Simulation summary

## InGaAlP3 (11-20) (space group P3m1), 7.9 Å thick film
rSCAN results
theoretical smallest direct gap: 1.862 eV

## PbZrS2F2 (space group P4mm)
LDA results
theoretical smallest direct gap: 1.735 eV

## rock-salt AgCl (space group Fm-3m), (110) surface, 21.2 Å film
PBEsol results
theoretical smallest direct gap: 0.866 eV
experimental value: bulk AgCl (Fm-3m): smallest direct gap = 5.15 eV (single crystal, direct transition at zone centre)

## α-cadmium(II) sulfate (100), 13.0 Å thick film
PBE+D3 results
theoretical smallest direct gap: 3.419 eV

## LuTaO4 (lutetium orthotantalate) (space group P2/c), (001) face, 5.2 Å thick film
PBE+rVV10L results
theoretical smallest direct gap: 3.228 eV

## In2CTe (11-20) (space group R3m), 8.0 Å thick film
HSE06 results
theoretical smallest direct gap: 1.199 eV

## NaLiO8Cl2 (space group Amm2), (010) surface, 3.4 Å film
PBE results
theoretical smallest direct gap: 5.252 eV

## MgZn2Te3, (100) film, about 11 Å thick ({110} on the underlying cubic axes)
PBEsol results
theoretical smallest direct gap: 1.956 eV

## InAlS3 (11-20) (space group R3c), 6.4 Å thick film
LDA results
theoretical smallest direct gap: 1.062 eV

## Ge3Sn (10-10) (space group P-3m1), 14.4 Å thick hydrogen-passivated film
r²SCAN results
theoretical smallest direct gap: 0.390 eV

## AlPO4 (aluminum orthophosphate) (space group P2_1), (001) face, 4.5 Å thick film
r²SCAN results
theoretical smallest direct gap: 6.396 eV

## Al5P2As3 (space group R3m), (11-20) surface, 4.0 Å film
PBE+D4 results
theoretical smallest direct gap: 2.171 eV

## In3PAs2 (11-20) (space group P3m1), 8.5 Å thick film
PW91 results
theoretical smallest direct gap: 0.992 eV
experimental value: bulk In3PAs2 (alloy, F-43m): band gap = 0.7 eV (0 K, transmission edge and photoluminescence)

## 2H-SnS2 (space group P-3m1), sheet, 4 layers
LDA results
theoretical smallest direct gap: 1.506 eV
experimental value: bulk SnS2 (P-3m1): smallest direct gap = 2.88 eV (optical measurement)

## AlBN2 (11-20) (space group P3m1), 5.7 Å thick film
HSEsol results
theoretical smallest direct gap: 3.583 eV

## ilmenite-type zinc metatitanate
HSE06 results
theoretical smallest direct gap: 4.790 eV
experimental value: band gap = 3.06 eV

## Ga2AlPAs2 (010) (space group Cm), 5.9 Å thick film
HSE06@PBE results
theoretical smallest direct gap: 1.429 eV

## rhombohedral antimony(III) selenide (space group R-3m), two-dimensional (2D) nanosheet, 1-layer slab
LDA results
theoretical smallest direct gap: 0.859 eV
experimental value: bulk Sb2Se3 (phase not stated): smallest direct gap = 1.17 eV (polycrystal, stoichiometric)

## GaAlAs2, (11-20) film, about 10 Å thick ({110} on the underlying cubic axes), with P for the outermost As
PBE0@PBE results
theoretical smallest direct gap: 2.350 eV

## Mg2ZnO3 (space group Immm)
PBE results
theoretical smallest direct gap: 3.315 eV

## SiO2 (silicon(IV) oxide) (space group Cc), (010) face, 13.2 Å thick film
LDA results
theoretical smallest direct gap: 1.584 eV
experimental value: bulk SiO2 (P42/mnm): optical gap = 8.75 eV (single crystal, 290 K, optical absorption threshold)

## Cd2Zn3S3Te2 (11-20) (space group R3m), 4.2 Å thick film
PBE results
theoretical smallest direct gap: 2.338 eV

## MgHgSeTe (11-20) (space group R3m), 8.9 Å thick film
HSE06@PBE results
theoretical smallest direct gap: 2.152 eV

## HfO2 (hafnium dioxide) (space group Pbca), (001) face, 15.2 Å thick film
PBE0@PBE results
theoretical smallest direct gap: 6.290 eV
experimental value: bulk HfO2 (phase not stated): smallest direct gap = 5.9 eV